Simulation summary

NaNbSe2 (#194), biaxial ε∥ = +2.4%, (0001) plane
functional: vdW-DF-cx
effective mass of electrons: 0.66 m0

Sc2Bi2AsCl (#156)
functional: LDA+SOC
remark: doubtful: it includes the strain energy of another functional's geometry
enthalpy of formation: -0.68 eV per atom

Cs2CO3 (cesium carbonate) (#193)
functional: GGA-PBE
hole eff. mass (directional harmonic avg.): 2.101 m0

Sr2NbRuO6 (#124)
functional: SevenNet-0 (machine-learned potential)
volume: 13.0 Å³/atom

Pd2NiPtGe4 (#6)
functional: DFT-LDA
enthalpy of formation: -0.42 eV per atom

Heusler FeCo2In (Fm-3m)
functional: r2SCAN meta-GGA
calculated E_gap: 0.00 eV

Ga5InN6 (P3m1), -1% biaxial strain in the (0001) plane
functional: r2SCAN+rVV10
volume: 11.8 Å³/atom

CdHgZn2Te4 (I-4), +2.25% uniaxial strain along [110]
functional: GGA-PBEsol
E(ε) − E(0): 2.368 meV per atom
uniaxial stress (tension positive): 1.122 GPa

InBAsSb (#160)
functional: r2SCAN meta-GGA
lattice constant a: 3.997 Å
c lattice constant: 20.16 Å
D_calc: 5.754 g/cm^3
average nearest-neighbor distance: 2.280 Å

Mo3WSi8 (#71), biaxial ε∥ = +1%, (010) plane
functional: GGA-PBE
volume: 13.8 Å³/atom

BaCd2PAs (#99)
functional: PET-MAD-S 1.6 (machine-learned potential)
remark: without LO-TO splitting
maximum zone-center phonon frequency (no LO-TO splitting): 269 1/cm

HfTiV2O8 (#8)
functional: r2SCAN meta-GGA
maximum spin magnetic moment on a single atom: 0.713 Bohr magnetons

LaScO3 (lanthanum scandate) (#11), using the LaYO3 cell parameters
functional: GGA-PBEsol
calculated E_gap: 3.93 eV
measured: unstrained LaScO3 (Pnma): band gap = 6.0 eV (onset of optical conductivity)

K2PtC2 (P-3m1)
functional: GGA-PBEsol
remark: doubtful: the differences between the cells may be largely numerical noise or rounding
effective mass of electrons: 0.24 m0

VSnAs2Cl2 (#10), under 2 GPa
functional: HSEsol
maximum spin magnetic moment on a single atom: 1.393 Bohr magnetons

beta-tin nitride, biaxial ε∥ = +3%, (0001) plane
functional: r2SCAN+D3(BJ)
lowest zone-center optical phonon frequency (negative if imaginary): 61.14 1/cm